Calculated properties

Ge4 Si3 Zr1 (space group Pm) by PET-MAD-S 1.6 (machine-learned potential) -> average volume per atom 19 Å^3/atom
Ni1 Si1 Ti1 (space group F-43m) by PBEsol -> average volume per atom 14 Å^3/atom; vs lab value: Ni1 Si1 Ti1 (Pnma): volume 13.19 Å³/atom (diffraction)
Li6V7O14 (space group P-1) by PBE+U -> average volume per atom 10 Å^3/atom
Se5 Sn1 Te3 W3 (space group Pm), under uniaxial strain of -3% in the [010] direction by PBE+D3(BJ) -> average volume per atom 23 Å^3/atom
Pb2CuH6 (space group I4/mmm) by PET-OMAD-S (machine-learned potential) (remark: doubtful: it relaxed to a cell whose proportions differ from the given one's by over 8%) -> average volume per atom 11 Å^3/atom
Ga3 N8 V3 (space group P-6), under uniaxial strain of +3% in the [0001] direction by PBEsol -> average volume per atom 13 Å^3/atom
ordered GaAs0.75Sb0.25 (space group Cm) by PBEsol -> average volume per atom 24 Å^3/atom
Cu1 O1 S1 Y1 (space group Pmm2), under biaxial strain of +0.8% in the (001) plane by PBEsol -> average volume per atom 17 Å^3/atom
Si6 Ta2 W1 (space group C222) by PBEsol -> average volume per atom 14 Å^3/atom
ordered Ga1.5Al0.5NP (space group P3m1), under biaxial strain of -1% in the (11-20) plane by PET-OMat-S (machine-learned potential) -> average volume per atom 16 Å^3/atom
As1 F1 Li1 N1 (space group R3m) by PET-MAD-S 1.6+D3(BJ) (machine-learned potential) -> average volume per atom 12 Å^3/atom
ordered Sc0.6In0.2Al0.2N (space group R3m) by MACE-MPA-0 (machine-learned potential) -> average volume per atom 11 Å^3/atom